Calculated properties

formula  symmetry  system  theory  remark  result  lab value
Zr<sub>2</sub>TaIn  P4/mmm  -  PET-OMat-S (machine-learned potential)  -  formation energy from the elements -0.13 eV/atom  -
V<sub>2</sub>TaIr  P4<sub>2</sub>/mmc  -  r2SCAN+rVV10+SOC  -  V/N 14.7 Å3/atom  -
Hg<sub>2</sub>SeTe  I-42d  -  DFT-PBEsol  without LO-TO splitting  highest phonon wavenumber at q = 0 (without LO–TO splitting) 166 cm⁻¹  -
Cd<sub>3</sub>HgSn<sub>4</sub>S<sub>4</sub>  Cm  uniaxial strain ∥ [001]: -1%  DFT-PBEsol  -  calculated band gap E<sub>g</sub> 0.00 eV  -
ScTiPt4Al2  P4/mmm  -  DFT-r2SCAN  -  calculated band gap E<sub>g</sub> 0.00 eV  -
SnSi7C8  F-43m  -  vdW-DF2  -  bulk modulus K 174 GPa  -
Ti<sub>2</sub>TaW<sub>3</sub>  P3m1  -  DFT-HSE06  -  calculated band gap E<sub>g</sub> 0.00 eV  -
MgTaPt<sub>2</sub>  Pmm2  -  HISS+SOC  -  calculated band gap E<sub>g</sub> 0.00 eV  -
MgAu<sub>2</sub>Sn  P4/mmm  -  BEEF-vdW  doubtful  avg. Fermi velocity v<sub>F</sub> 10.69 10⁵ m/s  -
CaCuF<sub>6</sub>  R-3  -  DFT-HSE06  -  net spin moment 0.12 μB/atom  -
Hf<sub>2</sub>TiTe<sub>6</sub>  P-3m1  -  rVV10  -  formation energy from the elements -0.71 eV/atom  -
Ru<sub>2</sub>NiAl<sub>3</sub>  Cmmm  -  DFT-HSE06  doubtful: it includes the strain energy of another functional's geometry  formation energy from the elements -0.92 eV/atom  -
Cd<sub>2</sub>HgSe<sub>2</sub>Te  Cm  -  DFT-HSE06  -  V/N 31.1 Å3/atom  -
La<sub>2</sub>Mn<sub>2</sub>O<sub>3</sub>Te<sub>2</sub>  I4/mmm  -1.6% biaxial strain parallel to (100)  DFT-r2SCAN  -  strain energy per atom 4.233 meV/atom; avg. in-plane stress (+ = tension) -2.147 GPa  -
cubic BaZrO<sub>3</sub>  -  under +4.5% shear between [110] and [001]  SG4  without LO-TO splitting  highest phonon wavenumber at q = 0 (without LO–TO splitting) 517 cm⁻¹  unstrained BaZrO3 (cubic perovskite, Pm-3m): highest zone-centre phonon 520 cm⁻¹ (ceramic, IR spectroscopy)
V<sub>2</sub>PdAgS<sub>4</sub>  P-3m1  -  DFT-PBEsol  without LO-TO splitting  highest phonon wavenumber at q = 0 (without LO–TO splitting) 533 cm⁻¹  -